DFT results

| Compound | Symmetry | System | Functional | Result | experiment |
|---|---|---|---|---|---|
| ReAlSi | P4/nmm | - | r2SCAN | bulk modulus B<sub>0</sub> 223 GPa | - |
| chalcopyrite zinc germanium nitride | - | - | r2SCAN | ε<sub>elec</sub> from r2SCAN 5.62 | - |
| Ba<sub>4</sub>BiNSe | I4mm | - | HSE06 | average volume per atom 36.1 A^3/atom | - |
| InGa<sub>2</sub>Al<sub>2</sub>Sb<sub>5</sub> | C2 | (1 1 0) surface | r2SCAN+rVV10 | surface formation energy 0.75 J/m2 | - |
| BaCu<sub>2</sub>Zn<sub>9</sub> | I4<sub>1</sub>/amd | - | isotropic Eliashberg theory in r2SCAN | T<sub>c</sub> (isotropic Migdal–Eliashberg) 0.1 K | - |
| Cd<sub>7</sub>SiAs<sub>6</sub> | P2<sub>1</sub>3 | (1 0 0) surface | r2SCAN+rVV10 | surface formation energy 0.65 J/m2 | - |
| CoRhGa<sub>6</sub> | Cmmm | - | r2SCAN | bulk modulus B<sub>0</sub> 112 GPa | - |
| W<sub>5</sub>Re<sub>3</sub> | P-4m2 | - | isotropic Eliashberg theory in r2SCAN | r2SCAN-based critical temperature within the isotropic Migdal–Eliashberg formalism 13.1 K | - |
| NbPtGe | Pnma | - | r2SCAN | calculated band gap E<sub>g</sub> 0.00 eV | band gap 0 eV (metallic, no gap) |
| Li<sub>2</sub>PtGe<sub>2</sub> | R-3m | - | PBEsol | bulk modulus B<sub>0</sub> 91 GPa | - |
| CsBaLaTe<sub>7</sub> | Cmcm | - | rev-vdW-DF2 | total magnetic moment per atom 0.00 μ_B/atom | - |
| MgBe<sub>3</sub>Se<sub>4</sub> | I-42m | - | r2SCAN | modulus of rigidity (G) 39 GPa; elastic modulus (E) 99 GPa | - |
| Ru<sub>4</sub>TlSb<sub>9</sub>Te<sub>3</sub> | R3 | - | r2SCAN | modulus of rigidity (G) 64 GPa; elastic modulus (E) 158 GPa | - |
| CuHg2AlTe4 | I-42m | (110) surface | r2SCAN | surface formation energy 0.27 J/m2 | - |
| BiTe | P-3m1 | - | r2SCAN+D4 | ρ 7.92 g/cm³; formation energy ΔE<sub>cp</sub> relative to the most competing phases 3 meV atom⁻¹; DOS(E<sub>F</sub>) 0.02 per eV per atom | density 8.16 g/cm³ (tsumoite, natural mineral, directly measured) |
| ZnGeF6 | R-3 | - | r2SCAN | average volume per atom 11.8 A^3/atom | - |